compound & space group & system & experimental value & theory & remark & cell volume per atom [A^3/atom] \\
\hline
ScRhSn & No. 62 & - & - & HSE06 & - & 19.3 \\
HfTa$_{2}$SiC$_{4}$ & No. 160 & - & - & r2SCAN & - & 10.8 \\
NbRuGe & No. 187 & - & - & r2SCAN & - & 15.4 \\
C$_{4}$Cl$_{3}$CoO$_{4}$Ge & No. 146 & at 0.5 GPa & - & rVV10 & - & 18.3 \\
Ir$_{7}$In & No. 225 & - & - & r2SCAN & - & 14.7 \\
ordered Hf$_{0.5}$Zr$_{0.5}$TiCN & No. 12 & - & - & r2SCAN & - & 11.1 \\
In$_{6}$AlAs$_{6}$P & No. 160 & - & - & PBEsol & - & 27.0 \\
Ba$_{2}$SrRuO$_{6}$ & No. 225 & - & - & PET-OMat-S (machine-learned potential) & - & 16.1 \\
Sr2MgNbO6 & C2/m & +1.5% biaxial strain in the (001) plane & - & r2SCAN & - & 13.0 \\
MoPt$_{3}$ & No. 47 & - & - & MEAM (force field) & - & 14.9 \\
TiSn2Se6 & R-3 & - & - & r²SCAN+D3(BJ) & - & 25.1 \\
helium & No. 225 & at 4 GPa & - & rVV10 & doubtful: two programs disagree under rVV10 & 8.5 \\
Mg$_{3}$Ni$_{3}$P$_{4}$ & No. 215 & - & - & PBEsol & - & 15.9 \\
NiCr2TiSe6 & R3 & - & - & PBEsol & - & 18.4 \\
Ti$_{3}$VMo$_{4}$Pd$_{4}$ & No. 25 & - & - & SevenNet-l3i5 (machine-learned potential) & - & 15.6 \\
ordered Mg$_{0.6}$Zn$_{0.3}$Hg$_{0.1}$S$_{0.2}$Te$_{0.8}$ & No. 8 & +2% biaxial strain in the (100) plane & - & r2SCAN & - & 31.1 \\
rutile tantalum(IV) oxide & - & -1.2% biaxial strain in the (110) plane & unstrained TaO2 (I41/a): volume 11.31 Å³/atom (diffraction) & PBEsol & - & 11.5 \\
PtAg$_{3}$Cu$_{4}$ & No. 25 & - & - & EAM (force field) & - & 14.3 \\
ordered Hf$_{2.5}$Ti$_{0.5}$Rh$_{4}$In & No. 10 & +2.4% biaxial strain in the (100) plane & - & r2SCAN & - & 17.3 \\
NiGe3S4 & Pmmm & - & - & MACE-MPA-0 (machine-learned potential) & - & 18.4 \\
lithium hexafluorostannate & No. 162 & - & - & LDA+U & - & 10.2 \\
RuNi$_{4}$Al$_{5}$ & No. 156 & at 2 GPa & - & HSE06 & - & 12.8 \\
A15 Nb$_{3}$Pt & No. 223 & -2% biaxial strain in the (110) plane & unstrained Nb3Pt (Pm-3n): volume 17.13 Å³/atom (diffraction) & r2SCAN & - & 16.9 \\
Sr$_{4}$PdAg$_{3}$ & No. 166 & - & - & PET-OMat-S (machine-learned potential) & - & 29.4 \\